DFT results

| crystal | space group | case | experimental value | method | remark | result |
|---|---|---|---|---|---|---|
| cubic CaTiO3 | Pm-3m | - | CaTiO3 (perovskite, Pnma): shear modulus 104 GPa | PET-MAD-S 1.6+D3(BJ) (machine-learned potential) | - | arithmetic mean of the Voigt and Reuss shear moduli 116.4 GPa; VRH Young's modulus 290.7 GPa; elastic stiffness constant C11 373.8 GPa; elastic stiffness constant C12 102.0 GPa; elastic stiffness constant C44 105.0 GPa |
| CuAu-ordered In0.5Ga0.5Sb | P-4m2 | - | - | LDA | doubtful: the run may have ended in a false, metastable or unconverged electronic or spin state | arithmetic mean of the Voigt and Reuss shear moduli 24.33 GPa; VRH Young's modulus 63.12 GPa; elastic stiffness constant C11 84.04 GPa; elastic stiffness constant C12 31.52 GPa; isotropic Poisson ratio (VRH) 0.297; empirical-model Hv 3.673 GPa |
| CoAuSn8 | C222 | - | - | PET-OMat-S (machine-learned potential) | - | arithmetic mean of the Voigt and Reuss shear moduli 20.63 GPa; VRH Young's modulus 54.48 GPa |
| In3GaAlN5 | R3m | - | - | GFN1-xTB (tight binding) | - | arithmetic mean of the Voigt and Reuss shear moduli 35.06 GPa; VRH Young's modulus 92.30 GPa; elastic stiffness constant C11 130.5 GPa; elastic stiffness constant C12 59.02 GPa; elastic stiffness constant C13 56.93 GPa; elastic stiffness constant C33 147.2 GPa |
| ordered Cd0.2Hg0.8S | R3m | - | - | Stillinger-Weber (force field) | - | arithmetic mean of the Voigt and Reuss shear moduli 27.19 GPa; VRH Young's modulus 71.86 GPa; elastic stiffness constant C11 106.6 GPa; elastic stiffness constant C12 48.60 GPa; elastic stiffness constant C13 45.55 GPa; elastic stiffness constant C33 110.8 GPa |
| zinc blende MgO | - | constrained to the ZnO lattice | MgO (periclase, Fm-3m): shear modulus 131 GPa (298 K, isotropic aggregate (VRH)); unstrained MgO (cubic, Fm-3m): Young's modulus 320 GPa | r2SCAN | - | arithmetic mean of the Voigt and Reuss shear moduli 51.52 GPa; VRH Young's modulus 136.3 GPa; elastic stiffness constant C11 157.9 GPa; elastic stiffness constant C12 112.8 GPa; elastic stiffness constant C44 88.70 GPa |
| Ga4N3P | P-43m | - | - | PBEsol | - | arithmetic mean of the Voigt and Reuss shear moduli 80.12 GPa; VRH Young's modulus 203.3 GPa; elastic stiffness constant C11 215.9 GPa; elastic stiffness constant C12 111.9 GPa; elastic stiffness constant C44 107.0 GPa; isotropic Poisson ratio (VRH) 0.269 |
| PbSi3Ge4 | Cm | - | - | PET-MAD-S 1.6 (machine-learned potential) | - | arithmetic mean of the Voigt and Reuss shear moduli 37.87 GPa; VRH Young's modulus 95.41 GPa; isotropic Poisson ratio (VRH) 0.260; polycrystalline longitudinal sound velocity 4.786 km s⁻¹; polycrystalline shear wave velocity 2.727 km s⁻¹; Debye temperature from elastic constants 314.0 K |
| C2 Si1 Zr1 | R3m | - | - | PET-OMAD-S (machine-learned potential) | doubtful: the cell is unstable against strain in DFT | arithmetic mean of the Voigt and Reuss shear moduli 54.59 GPa; VRH Young's modulus 147.1 GPa; elastic stiffness constant C11 271.8 GPa; elastic stiffness constant C12 86.58 GPa; elastic stiffness constant C13 102.1 GPa; elastic stiffness constant C33 322.1 GPa |
| SiSn | Imm2 | - | - | GFN1-xTB (tight binding) | - | arithmetic mean of the Voigt and Reuss shear moduli 17.98 GPa; VRH Young's modulus 49.06 GPa; isotropic Poisson ratio (VRH) 0.364; empirical-model Hv 2.714 GPa; polycrystalline longitudinal sound velocity 4.452 km s⁻¹; polycrystalline shear wave velocity 2.056 km s⁻¹ |
| CoNiGeSi | Pm | - | - | MACE-MPA-0 (machine-learned potential) | - | arithmetic mean of the Voigt and Reuss shear moduli 69.49 GPa; VRH Young's modulus 181.8 GPa; isotropic Poisson ratio (VRH) 0.308; polycrystalline longitudinal sound velocity 5.912 km s⁻¹; polycrystalline shear wave velocity 3.114 km s⁻¹; Debye temperature from elastic constants 444.9 K |
| ordered Sn0.25Si0.75 | P3m1 | - | - | GFN1-xTB (tight binding) | - | arithmetic mean of the Voigt and Reuss shear moduli 30.86 GPa; VRH Young's modulus 81.26 GPa; elastic stiffness constant C11 116.1 GPa; elastic stiffness constant C12 51.57 GPa; elastic stiffness constant C13 45.40 GPa; elastic stiffness constant C33 151.3 GPa |
| Cd1 Ga4 O8 Zn1 | F-43m | - | - | MACE-MPA-0 (machine-learned potential) | - | arithmetic mean of the Voigt and Reuss shear moduli 60.18 GPa; VRH Young's modulus 160.2 GPa; elastic stiffness constant C11 203.8 GPa; elastic stiffness constant C12 135.1 GPa; elastic stiffness constant C44 87.60 GPa; isotropic Poisson ratio (VRH) 0.331 |
| Cs2 Hg1 Te1 | Fm-3m | - | - | vdW-DF-C09 | - | arithmetic mean of the Voigt and Reuss shear moduli 9.46 GPa; VRH Young's modulus 24.72 GPa; elastic stiffness constant C11 25.51 GPa; elastic stiffness constant C12 19.18 GPa; elastic stiffness constant C44 18.89 GPa |
| zinc blende Si0.5Ge0.5 | - | - | - | Tersoff (force field) | - | arithmetic mean of the Voigt and Reuss shear moduli 56.96 GPa; VRH Young's modulus 140.1 GPa; total energy with respect to the P3m1 structure -0.92 meV atom⁻¹ |
| tetragonal WO3 | P4/nmm | - | - | r2SCAN+rVV10 | - | arithmetic mean of the Voigt and Reuss shear moduli 101.6 GPa; VRH Young's modulus 257.9 GPa; total energy with respect to the P6/mmm structure -32.73 meV atom⁻¹; isotropic Poisson ratio (VRH) 0.269; polycrystalline longitudinal sound velocity 6.820 km s⁻¹ |
| Zn2ZrGeO6 | R3 | - | - | rigid-ion Morse (force field) | - | arithmetic mean of the Voigt and Reuss shear moduli 106.9 GPa; VRH Young's modulus 275.2 GPa; elastic stiffness constant C11 362.4 GPa; elastic stiffness constant C12 134.3 GPa; elastic stiffness constant C13 145.0 GPa; elastic stiffness constant C33 363.6 GPa |
| Co1 Ni2 Ru1 Si8 | R3m | - | - | SevenNet-0 (machine-learned potential) | - | arithmetic mean of the Voigt and Reuss shear moduli 15.13 GPa; VRH Young's modulus 44.00 GPa; elastic stiffness constant C11 177.6 GPa; elastic stiffness constant C12 145.4 GPa; elastic stiffness constant C13 148.2 GPa; elastic stiffness constant C33 200.7 GPa |
| Hg2Zn2S3Se | P3m1 | - | - | PBEsol | - | arithmetic mean of the Voigt and Reuss shear moduli 21.53 GPa; VRH Young's modulus 58.08 GPa; elastic stiffness constant C11 89.87 GPa; elastic stiffness constant C12 49.61 GPa; elastic stiffness constant C13 45.34 GPa |
| Cr1 Zn13 | C2/m | - | - | SevenNet-l3i5 (machine-learned potential) | - | arithmetic mean of the Voigt and Reuss shear moduli 21.08 GPa; VRH Young's modulus 58.12 GPa; isotropic Poisson ratio (VRH) 0.379; polycrystalline longitudinal sound velocity 3.878 km s⁻¹; polycrystalline shear wave velocity 1.715 km s⁻¹; Debye temperature from elastic constants 234.1 K |
| cubic perovskite SrSnO3 | - | - | - | MACE-MPA-0 (machine-learned potential) | - | arithmetic mean of the Voigt and Reuss shear moduli 85.52 GPa; VRH Young's modulus 213.1 GPa; elastic stiffness constant C11 273.7 GPa; elastic stiffness constant C12 72.69 GPa; elastic stiffness constant C44 76.78 GPa; isotropic Poisson ratio (VRH) 0.246 |
| rock salt InN | Fm-3m | - | - | PBEsol | - | arithmetic mean of the Voigt and Reuss shear moduli 104.8 GPa; VRH Young's modulus 263.2 GPa; elastic stiffness constant C11 287.9 GPa; elastic stiffness constant C12 124.9 GPa; elastic stiffness constant C44 124.1 GPa |
| cubic Ag2O | Pn-3m | - | - | RPBE | - | arithmetic mean of the Voigt and Reuss shear moduli 0.96 GPa; VRH Young's modulus 2.86 GPa; elastic stiffness constant C11 58.04 GPa; elastic stiffness constant C12 56.08 GPa; elastic stiffness constant C44 0.95 GPa; isotropic Poisson ratio (VRH) 0.492 |
| β-Co | - | - | Young's modulus 199.7 GPa (β (fcc), 298 K), C11 225 GPa (298 K), C12 160 GPa (298 K), C44 92 GPa (298 K); Co (P63/mmc): shear modulus 76.5 GPa | MEAM (force field) | - | arithmetic mean of the Voigt and Reuss shear moduli 88.48 GPa; VRH Young's modulus 230.6 GPa; elastic stiffness constant C11 279.9 GPa; elastic stiffness constant C12 152.3 GPa; elastic stiffness constant C44 110.2 GPa |